Computed values

magnesium boron nitride (P4/mmm), +1.2% uniaxial strain along [110] by r²SCAN -> energy relative to the unstrained cell 0.624 meV/atom, uniaxial stress, positive in tension 1.683 GPa
MgHg2Cl6 (C2/m) by rVV10 -> calculated band gap 1.9 eV
MgAg2SnSe4 (I-42m) by HSE -> volume 28 Å³ per atom
NaLiTa2S4 (P-3m1) by r²SCAN -> mean electron effective mass 0.53 electron masses
TiPtZnIn (F-43m) by BEEF-vdW -> mean Fermi velocity 3.379 10⁵ m/s
TaPd2Ga (P4/mmm) by r²SCAN -> resistivity from phonons at 300 K (in the basal plane) 17.48 μΩ cm, resistivity from phonons at 300 K (along c) 17.96 μΩ cm, electron-phonon coupling constant λ 0.543, electrons' mean free path at 300 K 6.358 nm
BaPtAl3 (I4mm), on the lattice of BaPtSi3 by MACE-MPA-0 (machine-learned potential) (remark: without LO-TO splitting) -> highest zone-center phonon frequency 337 cm⁻¹
CaMgS2 (P4/mmm), +2.4% biaxial strain in the (001) plane by DFT-LDA -> energy relative to the unstrained cell 10.76 meV/atom, mean in-plane stress, positive in tension 3.646 GPa
alpha-molybdenum ditelluride by r2SCAN+rVV10 -> lattice constant a 3.546 Å, lattice constant c 14.21 Å, density 7.538 g/cm³, mean distance to the nearest neighbour 2.724 Å, shortest distance from Mo to its first shell of neighbours 2.724 Å, longest distance from Mo to its first shell of neighbours 2.724 Å [experiment: a = 3.521, c = 13.966 Å (2H, XRD), density 7.7 g/cm³]
Pb6S5Se (C2/m) by r2SCAN50 -> calculated smallest direct gap 2.641 eV
Ga2Al4P3As3 (Pmm2) by PET-OMAD-S+D3(BJ) (machine-learned potential) (remark: without LO-TO splitting) -> highest zone-center phonon frequency 459 cm⁻¹
copper germanium sulfide (Cmc2_1) by r²SCAN (remark: doubtful) -> hole mass (harmonic mean over directions) 0.366 m_e